crystal  space group  case  measured  functional  remark  result
SnSeO5  C2/c, No. 15  -  -  PBEsol  doubtful  hole eff. mass (directional harmonic avg.) 2.800 m_0
Ga2Te5  I4/m  (101) surface, 20.6 Å film  Ga2Te5 (I4/m): smallest direct gap 1.36 eV (film, optical absorption corrected for scattering)  N12-SX  -  theoretical electronic band gap 1.5 eV
LaRhAsF  P4/nmm, No. 129  (101) surface plane, film 7.3 angstroms in thickness  -  r2SCAN  -  EA 2.8 eV
Ni6InSb  P4/mmm, No. 123  substitutional Mn on the Ni site (MnNi) (next to 4 In and 8 Ni), site fraction 1/24  -  PBEsol  -  density of states within about 0.4 eV of the Fermi energy 0.668 states/eV per atom; degree of spin polarisation around EF -8.66 %; net spin magnetic moment per cell 4.566 Bohr magnetons; largest local spin magnetic moment μ_spin 3.397 Bohr magnetons
Y2OS2  P21/c  -  -  HSE03  -  theoretical lowest direct bandgap 3.469 eV
Tl2ZnSiTe4  I-42m, No. 121  (100) surface plane, film 8.3 angstroms in thickness  -  r2SCAN  -  EA 4.6 eV
In8P7As  Pmmm  Ru substituting for In (site 1 of 4), 1 in 16  -  HSE06  -  substitution energy -0.2 eV
neptunium diarsenide  P4/nmm, No. 129  (100) surface plane, film 9.8 angstroms in thickness  -  LDA  doubtful: it includes the strain energy of another functional's geometry  surface energy per unit area 1.6 J m⁻²
CsGeTaS5  P-1, No. 2  (010) surface plane, film 13.2 angstroms in thickness  -  SG4  -  EA 3.6 eV
Mg4Au2Zn  R-3m, No. 166  -  -  vdW-DF-cx  -  density of states within about 0.4 eV of the Fermi energy 0.309 states/eV per atom
CuHgSI  Pna21, No. 33  (010) surface plane, film 12.5 angstroms in thickness  -  HSE06  -  theoretical lowest direct bandgap 2.049 eV
MgLa12In3  P4/mmm  -  -  r2SCAN  -  density of states within about 0.4 eV of the Fermi energy 1.234 states/eV per atom
NaC2O2  P21/c, No. 14  -  -  HISS  -  theoretical largest energy gap near the Fermi level 4.498 eV; theoretical HOMO-LUMO gap 4.498 eV
lead telluride  P63/mmc, No. 194  -  PbTe (Fm-3m): volume 33.73 Å³/atom (diffraction)  PET-OMat-S (machine-learned potential)  -  volume per atom 36 Å3/atom
PtSeTe  C2/m  neutral H interstitial, 36-atom cell  -  PBEsol  -  density of states within about 0.4 eV of the Fermi energy 0.354 states/eV per atom
Rb2ZnGe  Cmcm, No. 63  -  -  r2SCAN  -  theoretical lowest direct bandgap 0.767 eV
YTi2Rh2  I4/mmm  neutral Ti-on-Rh antisite, 25-atom cell  -  BLYP  -  density of states within about 0.4 eV of the Fermi energy 0.972 states/eV per atom
Fe2Co5NiPd4  Cm, No. 8  -  -  PET-OMat-S (machine-learned potential)  -  volume per atom 13 Å3/atom
NiAuSn4  P21/c  -  -  r2SCAN  -  shortest interatomic distance 2.496 Å
SrCu2As2  P4/nmm, No. 129  (100) surface plane, film 6.4 angstroms in thickness  -  optPBE-vdW  -  work function Φ 4.2 eV
Au4In4TeSe7  Pm, No. 6  -  -  HSE06  -  ΔH_mix relative to AuInTe2 (I-42m) and AuInSe2 (I-42m) 2.698 meV per atom
lead dioxide  Pnma, No. 62  substitutional Re on the Pb site (RePb), site fraction 1/8  -  LDA  doubtful: it includes the strain energy of another functional's geometry  substitution energy -2.5 eV
manganese tungstate  P-1, No. 2  neutral Mn-on-W antisite defect (MnW), 36-atom simulation cell  -  r2SCAN  -  average outward breathing displacement of the defect's nearest neighbours 0.097 Å; largest displacement magnitude among host-lattice atoms 0.232 Å
CsFeI4  P21/c  -  -  PBEsol  not the ground state  theoretical largest energy gap near the Fermi level 0.411 eV; theoretical HOMO-LUMO gap 0.411 eV